First-principles data

| Formula | Symmetry | Case | Method | Remark | Volume per atom [Å3/atom] | experiment |
|---|---|---|---|---|---|---|
| Cd2STe | P3m1 | +1% uniaxial strain along [11-20] | GGA-PBEsol | - | 29.4 | - |
| InAl3NAs3 | Cm | ε_biax = +1% in the (001) plane | GGA-PBEsol | - | 20.3 | - |
| FeSn2 | Fmmm | -1% uniaxial strain along [001] | CHGNet 0.3.0 (machine-learned potential) | - | 19.3 | unstrained FeSn2 (I4/mcm): volume 18.92 Å³/atom (295 K, diffraction) |
| γ-TiAl | P4/mmm | at 6 GPa | GGA-PBE | - | 15.4 | - |
| AuCuSn2 | P-6m2 | - | GGA-PBEsol | - | 20.3 | - |
| AuNiCu4Ga4 | P4mm | - | SevenNet-0 (machine-learned potential) | - | 14.1 | - |
| InGa3Se2S2 | P3m1 | ε_biax = +2.4% in the (0001) plane | PBE+D3(BJ) | - | 25.1 | - |
| HfZrTi2O8 | Pm | ε_biax = -0.8% in the (001) plane | SevenNet-l3i5 (machine-learned potential) | - | 19.2 | - |
| CuGaO2 | R3m | -1.5% biaxial strain in the (0001) plane | GGA-PBEsol | - | 11.7 | unstrained CuGaO2 (R-3m): volume 11.32 Å³/atom (diffraction) |
| CrTaTe4 | P2/m | - | rev-vdW-DF2 | - | 26.6 | - |
| Ti2Si3C5 | P3m1 | ε_[0001] = +1%, uniaxial | PET-OMat-S (machine-learned potential) | - | 11.6 | - |
| ordered Hf0.5Ti0.5Si2 | Amm2 | - | GGA-PBEsol | - | 14.9 | - |
| HgCd2S3 | P63mc | - | RPBE | - | 26.8 | - |
| alpha-AlF3 | R-3c | - | DFT-LDA | - | 10.2 | volume 10.90 Å³/atom (diffraction) |
| WTiS3Se | P3m1 | at a pressure of 1.5 GPa | GFN1-xTB (tight binding) | doubtful: it relaxed to a cell whose proportions differ from the given one's by over 8% | 16.7 | - |
| ZrTiSe4 | I-4m2 | - | DFT-LDA | - | 22.7 | ZrTiSe4 (P2/m): volume 23.13 Å³/atom (diffraction) |